First-principles data

Crystal, Space group, System, Method, Remark, Result, observed
rhombohedral InSbSe3, "R3m, No. 160", under biaxial strain of -0.75% in the (0001) plane, PBEsol+D3, doubtful, effective mass of electrons 0.20 m_0, -
rhombohedral InGaSeTe, "R3m, No. 160", under biaxial strain of +1.5% in the (0001) plane, PBE+D3(BJ), -, lattice parameter a 4.120 Å; c-axis lattice parameter 24.58 Å; ρ 5.391 g/cm3; average nearest-neighbor distance ⟨dNN⟩ 2.657 Å; shortest Se–neighbor distance in the first coordination shell 2.684 Å; longest Se bond length in the first coordination shell 2.684 Å, -
monoclinic Cu2GaAlO4, "P2/m, No. 10", -, PBE+U, -, volume per atom 11.0 Å^3/atom, -
Pb2Sn2TeSSe2, P4/mmm, +0.75% biaxial strain in the (100) plane, LDA, -, volume per atom 27.3 Å^3/atom, -
tetragonal CdSn3O4, "P4mm, No. 99", -, r2SCAN+D3(BJ), -, direction-averaged hole mass mh (harmonic mean) 0.811 m_0, -
orthorhombic La2Ag3Ni3Al4, "Amm2, No. 38", -, vdW-DF-C09, -, electronic density of states near the Fermi level (within about 0.4 eV) 0.644 states/eV per atom, -
orthorhombic Hf3ZrO8, "Pmm2, No. 25", -1% uniaxial deformation along [001], LDA, -, lattice parameter a 3.541 Å; b lattice parameter 7.080 Å; c-axis lattice parameter 5.034 Å; ρ 9.931 g/cm3; average nearest-neighbor distance ⟨dNN⟩ 2.059 Å; shortest Zr–neighbor distance in the first coordination shell 2.071 Å, -
monoclinic HfTi7Si7Ge, "Pm, No. 6", -, PBE, -, electronic density of states near the Fermi level (within about 0.4 eV) 0.405 states/eV per atom, -
tetragonal Sn2CGe, "P-4m2, No. 115", -, PBE, doubtful: it includes the strain energy of another functional's geometry, formation enthalpy 0.63 eV per atom, -
rhombohedral Pb4SnSe5, "R-3m, No. 166", under biaxial strain of -1% in the (0001) plane, PBEsol, -, volume per atom 27.7 Å^3/atom, -
HfZrSnSe6, -, "two-dimensional crystal, isotropic in-plane strain of +4.5%", rSCAN, -, ionization potential 6.45 eV, -
monoclinic Ce3ZrO8, "C2/c, No. 15", -, PET-OMat-S (machine-learned potential), -, volume per atom 13.3 Å^3/atom, -
macedonite (PbTiO3), -, under biaxial strain of -1.5% in the (100) plane, WC, without LO-TO splitting, top zone-centre optical mode 574 cm^-1, "unstrained PbTiO3 (tetragonal perovskite, P4mm): highest zone-centre phonon = 626.8 cm⁻¹ (ceramic, 300 K, unpolarised Raman)"
In4Ga2P3As3, Cm, -, r²SCAN, -, formation enthalpy -0.40 eV per atom, -
Cd3SeTe2, I-4m2, at 1.5 GPa, PBEsol, -, volume per atom 31.2 Å^3/atom, -
rhombohedral ScAl3O6, "R3, No. 146", -, LDA, -, calculated band-gap energy 5.09 eV, -
trigonal Ag2BiGaO4, "P-3m1, No. 164", -, HSE06@PBE, -, calculated minimum direct band gap 2.642 eV, -
hexagonal Cr5AgGa3, "P6_3/mcm, No. 193", -, PBE, -, total magnetic moment per atom 0.64 μB per atom, -
monoclinic Mn2STe, "P2_1/m, No. 11", -, PBE, -, formation enthalpy -0.28 eV per atom, -
SnGeSe4, P-3m1, "+2.4% uniaxial strain along [0001], other dimensions held", r2SCAN+D3(BJ), -, strain energy 0.972 meV per atom; tension-positive uniaxial stress 0.609 GPa, -
monoclinic RuIr2Co, "C2/m, No. 12", under biaxial strain of +0.8% in the (001) plane, MACE-MPA-0 (machine-learned potential), -, volume per atom 13.7 Å^3/atom, -
tetragonal Nb3Fe3Ga2C2, "P-4m2, No. 115", -, RPBE, doubtful: it includes the strain energy of another functional's geometry, formation enthalpy -0.12 eV per atom, -
2H-SiC, P63mc, +2% biaxial strain in the (0001) plane, PBEsol, -, static dielectric constant κ 10.8, "unstrained SiC (6H, P63mc): static permittivity = 9.7 (298 K)"
orthorhombic SrCaZr2O6, "Cmmm, No. 65", -, SevenNet-0+D3(BJ) (machine-learned potential), -, formation enthalpy -3.31 eV per atom, -